Simulation summary

Crystal, Space group, System, Method, Volume [A^3/atom], observed
VS2, R3m, -, r²SCAN+D3(BJ), 17, -
Y4Au2ZnGa intermetallic, R-3m, -, PBEsol, 22, -
Cd2Sn2Sb3P, C2, -, PBEsol, 32, -
Ga5Al3Se5S3, P3m1, uniaxially strained by +1.5% along [1-100], r²SCAN+D3(BJ), 24, -
NbRu2Al3 intermetallic, P4/mmm, -, PET-OMat-S (machine-learned potential), 15, -
Pb4Sn3S6Se, Cm, +1% uniaxial strain along [010], r²SCAN, 27, -
MoCo5 intermetallic, Cmmm, -1.5% isotropic strain within the (100) plane, r²SCAN, 11, -
Al2SiSe, R-3m, -, HSE06, 18, -
Al7Sb5As2, R3m, -, r²SCAN, 28, -
palladium copper antimonide Pd2CuSb, Immm, -, PBEsol, 15, -
lead scandium bismuth oxide Pb2ScBiO6, Fm-3m, -, r²SCAN, 14, -
technetium palladium oxide TcPdO4, P21/c, -1.5% isotropic strain within the (001) plane, MACE-MPA-0 (machine-learned potential), 11, -
C20H8N2S4, P21/c, -, r²SCAN+D3(BJ), 12, "volume 11.75 Å³/atom (173 K, diffraction)"
Zr6AlGaP, P-6, -, HSE06, 20, -
ZrTiPd2Si2, P-4m2, P-4m2 order with 33% unlike pairs, r²SCAN, 19, -
Ag3Ru4 intermetallic, R-3m, +2% isotropic strain within the (0001) plane, PBEsol, 15, -